Task: estimate the HSEsol result for perovskite YTiO3 (space group Pnma).
Answer: computed VBM–CBM gap 1.9 eV
Measurements on it find a band gap of 1.0 eV (orthorhombic perovskite, Mott gap).

Q: What does BEEF-vdW give for MnPS3 (space group C2/m)?
A: The computed VBM–CBM gap is 1.6 eV.
In the lab, it shows an optical gap of 2.94 eV (with localised transitions between d levels at lower energies, at 5 K).

Task: estimate the r2SCAN meta-GGA result for sylvanite (AgAuTe$_4$).
Answer: computed VBM–CBM gap 0.0 eV
In experiments on AgAuTe4 (P2/c), the band gap is 0 eV (metallic, no gap).

Q: What does r2SCAN0 give for cristobalite-like boron orthophosphate (on the r2SCAN structure)?
A: The computed VBM–CBM gap is 10.7 eV.

Q: What does LAK give for spinel cadmium selenochromite (space group Fd$\bar{3}$m)?
A: The computed VBM–CBM gap is 1.1 eV.
Measurements on it find a band gap of 1.3 eV (spinel, 298 K, approximate).

Q: What does G0W0 from r2SCAN give for Ag3CuS2 (space group I41/amd) (on the r2SCAN structure)?
A: The computed VBM–CBM gap is 0.9 eV.
In the lab, Ag3CuS2 (I41/amd) shows an optical gap of 1.05 eV (at room temperature, by diffuse reflectance, on a powder).

Task: estimate the GLLB-SC result for Rb$_2$Zn$_3$(SeO$_3$)$_4$ (space group P2$_1$/c) (on the r2SCAN structure).
Answer: computed VBM–CBM gap 6.7 eV

Task: estimate the HSE06+D3 result for Si-wadeite (potassium tetrasilicate).
Answer: computed VBM–CBM gap 6.8 eV

Q: What does HSE06+D3 give for AgVO2(IO3)2 (space group Pccn)?
A: The computed VBM–CBM gap is 2.9 eV.

Task: estimate the r2SCANh result for Cu3Mg(OH)6Cl2 (space group P-3m1).
Answer: computed VBM–CBM gap 2.9 eV

Task: estimate the vdW-DF2 result for farringtonite magnesium orthophosphate (space group P2$_1$/c).
Answer: computed VBM–CBM gap 4.8 eV

Task: estimate the LAK result for thallium vanadium sulfide (Tl$_3$VS$_4$) (space group I$\bar{4}$3m) (on the r2SCAN+rVV10 structure).
Answer: computed VBM–CBM gap 2.3 eV
When Tl3VS4 (I-43m) is measured, the optical gap is 1.8 eV (optical transmittance edge).

Q: What does LC-ωPBE give for spinel MnFe2O4 (space group Fd-3m) (on the r2SCAN+U structure)?
A: The computed VBM–CBM gap is 6.5 eV.
When MnFe2O4 (Fd-3m) is measured, the optical gap is 1.5 eV (nanostructure, 6 nm, diffuse reflectance).

Task: estimate the mBJ result for antifluorite disodium selenide (on the r2SCAN+rVV10 structure).
Answer: computed VBM–CBM gap 4.0 eV

Q: What does DFT (PBE) give for chalcopyrite cadmium germanium diphosphide (space group I$\bar{4}$2d)?
A: The computed VBM–CBM gap is 0.6 eV.
Measurements on CdGeP2 (I-42d) find a band gap of 1.8 eV.

Q: What does HSE06+D3 give for rutile-type cobaltous fluoride (remark: D3 may have made this false)?
A: The computed VBM–CBM gap is 5.0 eV.

Task: estimate the vdW-DF2 result for chromite (FeCr$_2$O$_4$).
Answer: computed VBM–CBM gap 0.0 eV
When FeCr2O4 (Fddd) is measured, the band gap is 2.5 eV (single crystal, 10 K, optical conductivity onset from reflectivity).

Q: What does r2SCANh give for thallium bismuth disulfide (TlBiS$_2$) (space group R$\bar{3}$m) (on the r2SCAN+rVV10 structure)?
A: The computed VBM–CBM gap is 1.0 eV.
As measured, it has a band gap of 0.4 eV.

Task: estimate the HSE06 hybrid DFT result for PbVO$_2$(SeO$_3$)F (space group Pbca) (on the r2SCAN structure).
Answer: computed VBM–CBM gap 4.0 eV
In the lab, PbVO2(SeO3)F (orthorhombic) shows a band gap of 2.69 eV.

Q: What does QSGW with the vertex give for YLF (lithium yttrium tetrafluoride) (on the r2SCAN structure)?
A: The computed VBM–CBM gap is 14.2 eV.
Experiment gives it a band gap of 10.0 eV (scheelite).

Task: estimate the DD-RSH-CAM with spin-orbit coupling result for elpasolite caesium sodium bismuth chloride (on the r2SCAN+rVV10 structure).
Answer: computed VBM–CBM gap 5.3 eV
In experiments on it, the optical gap is 3.1 eV (powder, diffuse reflectance).

Q: What does B3LYP give for KY(TeO$_3$)$_2$ (space group Pnma)?
A: The computed VBM–CBM gap is 5.0 eV.

Q: What does LC-ωPBE give for scheelite-type lead tungsten oxide (space group I4$_1$/a) (on the r2SCAN structure)?
A: The computed VBM–CBM gap is 9.5 eV.
As measured, it has an optical gap of 4.3 eV (exciton peak from polarized reflectivity).

Q: What does PBE0 give for Ba$_2$ZnV$_2$O$_8$ (space group P2$_1$/c) (on the r2SCAN structure)?
A: The computed VBM–CBM gap is 5.9 eV.

Q: What does G0W0 from r2SCAN give for cubic potassium metatantalate (on the r2SCAN structure)?
A: The computed VBM–CBM gap is 3.9 eV.
Measurements on KTaO3 (Pm-3m) find a band gap of 3.4 eV.

Task: estimate the PBEsol with Hubbard-I f levels result for rock-salt europium sulphide (on the r2SCAN+rVV10 structure).
Answer: computed VBM–CBM gap 1.3 eV
As measured, it has a band gap of 1.72 eV (NaCl-type (B1), powder, 300 K, optical absorption).

Q: What does r2SCANh give for CsCu$_2$I$_3$ (space group Cmcm)?
A: The computed VBM–CBM gap is 3.1 eV.

Q: What does HSE06 with spin-orbit coupling give for rock-salt YbSe (space group Fm-3m) (on the r2SCAN+rVV10 structure)?
A: The computed VBM–CBM gap is 0.3 eV.
Experimentally, it has an optical gap of 1.5 eV (optical absorption).

Q: What does r2SCANh give for KTP-type RTA?
A: The computed VBM–CBM gap is 4.6 eV.

Q: What does DFT (PBE) give for ytterbium(III) phosphate (YbPO$_4$) (space group I4$_1$/amd)?
A: The computed VBM–CBM gap is 0.0 eV.

Task: estimate the HISS result for alpha-manganous sulfide (on the r2SCAN structure).
Answer: computed VBM–CBM gap 3.6 eV

Q: What does r2SCANh give for Na2Ta4O11 (space group R-3c)?
A: The computed VBM–CBM gap is 4.9 eV.
In the lab, it shows a band gap of 4.3 eV (powder).